Calculated properties

BaNb7O9 (P4/mmm), Zr substituting for Nb (site 3 of 3), 1 in 14 by DFT-r2SCAN → unit-cell parameter a 4.211 angstrom, unit cell dimension c 12.48 angstrom, avg. dopant–NN distance (4 neighbors) 2.159 angstrom, volumetric strain based on volume per atom 0.759 %
tetragonal HfGeO4 (I41/amd, no. 141), Ga incorporated on the Ge sublattice, 1/8 substitution by DFT-r2SCAN → unit-cell parameter a 6.673 angstrom, unit cell dimension c 6.288 angstrom, avg. dopant–NN distance (4 neighbors) 1.815 angstrom, volumetric strain based on volume per atom 0.535 %
rhombohedral ordered AlP0.6As0.2Sb0.2 (R3m, no. 160), Ge incorporated on the As sublattice, 1/4 substitution by DFT-r2SCAN → unit-cell parameter a 3.982 angstrom, unit cell dimension c 49.48 angstrom, avg. dopant–NN distance (4 neighbors) 2.402 angstrom, volumetric strain based on volume per atom 0.022 %
orthorhombic AgC4N3 (Ima2, no. 46) by rVV10 → unit-cell parameter a 7.907 angstrom, cell parameter along the b axis 9.652 angstrom, unit cell dimension c 6.439 angstrom [expt.: a = 8.008, b = 10.072, c = 6.228 Å (single crystal, 250 K, single-crystal X-ray diffraction, on the paper's own axes)]